First-principles data

1. half-Heusler TaFeSb: DFT-r2SCAN pressure coefficient of the highest zone-center phonon frequency 2.62 cm⁻¹ per GPa, Grüneisen constant of the highest-wavenumber vibration at the Brillouin zone centre 1.80, pressure derivative of the highest Raman-active phonon frequency 2.62 cm⁻¹ per GPa, lowest mode Grüneisen parameter among Γ-point phonons above 50 cm⁻¹ 1.80, hydrostatic bulk modulus 190 GPa, maximum zone-center phonon frequency without the nonanalytic correction 276 1/cm
2. PbGa2S4 (Cccm, No. 66): DFT-r2SCAN pressure coefficient of the highest zone-center phonon frequency 6.45 cm⁻¹ per GPa, Grüneisen constant of the highest-wavenumber vibration at the Brillouin zone centre 0.66, pressure derivative of the highest Raman-active phonon frequency 6.45 cm⁻¹ per GPa, lowest mode Grüneisen parameter among Γ-point phonons above 50 cm⁻¹ -0.11, hydrostatic bulk modulus 41 GPa, maximum zone-center phonon frequency without the nonanalytic correction 403 1/cm
3. alpha-PbO2-type TiO2: DFT-r2SCAN pressure coefficient of the highest zone-center phonon frequency 4.07 cm⁻¹ per GPa, Grüneisen constant of the highest-wavenumber vibration at the Brillouin zone centre 1.13, pressure derivative of the highest Raman-active phonon frequency 4.07 cm⁻¹ per GPa, lowest mode Grüneisen parameter among Γ-point phonons above 50 cm⁻¹ -0.12, hydrostatic bulk modulus 228 GPa, maximum zone-center phonon frequency without the nonanalytic correction 822 1/cm; vs experimental value: TiO2 (P42/mnm): highest zone-centre phonon 828 cm⁻¹ (300 K, polarised Raman)
4. ilmenite-type ZnGeO3: DFT-r2SCAN pressure coefficient of the highest zone-center phonon frequency 4.29 cm⁻¹ per GPa, Grüneisen constant of the highest-wavenumber vibration at the Brillouin zone centre 1.16, dω/dP of the highest-frequency Raman mode 4.29 cm⁻¹ per GPa, lowest mode Grüneisen parameter among Γ-point phonons above 50 cm⁻¹ 0.59, hydrostatic bulk modulus 191 GPa, maximum zone-center phonon frequency without the nonanalytic correction 708 1/cm
5. BaThO3 (P4/mbm, No. 127): DFT-r2SCAN pressure coefficient of the highest zone-center phonon frequency 6.42 cm⁻¹ per GPa, Grüneisen constant of the highest-wavenumber vibration at the Brillouin zone centre 1.08, dω/dP of the highest-frequency Raman mode 7.38 cm⁻¹ per GPa, lowest mode Grüneisen parameter among Γ-point phonons above 50 cm⁻¹ -1.90, hydrostatic bulk modulus 111 GPa, maximum zone-center phonon frequency without the nonanalytic correction 660 1/cm
6. SrPb(BO3)2 (R-3): DFT-r2SCAN pressure coefficient of the highest zone-center phonon frequency 6.21 cm⁻¹ per GPa, Grüneisen constant of the highest-wavenumber vibration at the Brillouin zone centre 0.51, dω/dP of the highest-frequency Raman mode 6.57 cm⁻¹ per GPa, lowest mode Grüneisen parameter among Γ-point phonons above 50 cm⁻¹ -1.45, hydrostatic bulk modulus 100 GPa, maximum zone-center phonon frequency without the nonanalytic correction 1219 1/cm
7. CdGeO3 (R-3c, No. 167): DFT-r2SCAN pressure coefficient of the highest zone-center phonon frequency 6.65 cm⁻¹ per GPa, Grüneisen constant of the highest-wavenumber vibration at the Brillouin zone centre 1.86, dω/dP of the highest-frequency Raman mode 2.87 cm⁻¹ per GPa, lowest mode Grüneisen parameter among Γ-point phonons above 50 cm⁻¹ 0.51, hydrostatic bulk modulus 213 GPa, maximum zone-center phonon frequency without the nonanalytic correction 761 1/cm
8. half-Heusler ZrNiGe (F-43m): DFT-r2SCAN pressure coefficient of the highest zone-center phonon frequency 2.84 cm⁻¹ per GPa, Grüneisen constant of the highest-wavenumber vibration at the Brillouin zone centre 1.70, pressure derivative of the highest Raman-active phonon frequency 2.84 cm⁻¹ per GPa, lowest mode Grüneisen parameter among Γ-point phonons above 50 cm⁻¹ 1.70, hydrostatic bulk modulus 149 GPa, maximum zone-center phonon frequency without the nonanalytic correction 249 1/cm